DFT results

[r²SCAN+U] Mo2O3 (R-3c): cell volume per atom = 12.0 Å^3/atom
[r2SCAN] Al8As7Sb (F-43m): cell volume per atom = 23.7 Å^3/atom
[r2SCAN] Co6La12Li (Im-3): cell volume per atom = 28.3 Å^3/atom
[r2SCAN] CaLiP (P-6m2): cell volume per atom = 19.9 Å^3/atom
[r²SCAN+rVV10] 2H-PbI2 (P-3m1): cell volume per atom = 42.3 Å^3/atom; vs lab value: volume = 41.79 Å³/atom (diffraction)
[r²SCAN+rVV10] CaIn2O4 (Fd-3m): cell volume per atom = 14.2 Å^3/atom
[r2SCAN] Cd2SSe2Zn (Cmc2_1): cell volume per atom = 25.4 Å^3/atom
[r²SCAN+rVV10] CsS3Sn (P-1): cell volume per atom = 30.2 Å^3/atom
[r2SCAN] FeRh4Al5 (P4/mmm): cell volume per atom = 12.8 Å^3/atom
[r2SCAN] CsCl-type AlY: cell volume per atom = 23.4 Å^3/atom
[r2SCAN] Gd3O3Sb (C2/m): cell volume per atom = 19.3 Å^3/atom; vs lab value: volume = 19.30 Å³/atom (293 K, diffraction)
[r2SCAN] B3Ca3InO9 (R-3): cell volume per atom = 11.6 Å^3/atom